DFT results

MgP2Mo2O10 (space group P1) | GGA-PBE | maximum local spin moment 1.752 μB
AgVW2O8 (space group C2/c) | r²SCAN | maximum local spin moment 1.790 μB
Ca4Cr6MoO16 (space group Fmm2) | r²SCAN | maximum local spin moment 2.750 μB
BaCuF4 (space group Cmc2_1), (001)-plane biaxial strain: -1.5% | rSCAN | maximum local spin moment 0.780 μB
Rb4Cu3FeF12 (space group Amm2) | PBE+U | maximum local spin moment 4.410 μB
BaLa2Ni2O7 (space group I4/mmm) | r²SCAN | maximum local spin moment 1.110 μB
vanadous chloride (space group C2/m), +3% shear, axes [010] and [001] | PBE+D3(BJ) | maximum local spin moment 2.474 μB | strain energy per atom 0.495 meV per atom | shear component of the stress tensor 0.266 GPa
Li3V3NiO8 (space group C2) | PBE+U | maximum local spin moment 1.820 μB
InCrO3 (space group R3c), (10-10)-plane biaxial strain: -1% | vdW-DF2 | maximum local spin moment 2.799 μB [lab value: unstrained InCrO3 (Pnma): ordered moment 2.5 μB (for Cr, 1.5 K, neutron powder diffraction)]
NaLiVF6 (space group P1) | PBE+U | maximum local spin moment 0.980 μB
Rb2AgCrF6 (space group Fm-3m), -1% uniaxial strain along [110] | GGA-PBE | maximum local spin moment 2.818 μB | strain energy per atom 0.293 meV per atom | uniaxial stress (+ tensile, − compressive) -0.398 GPa
HfV3O8 (space group Immm) | HSE | maximum local spin moment 0.848 μB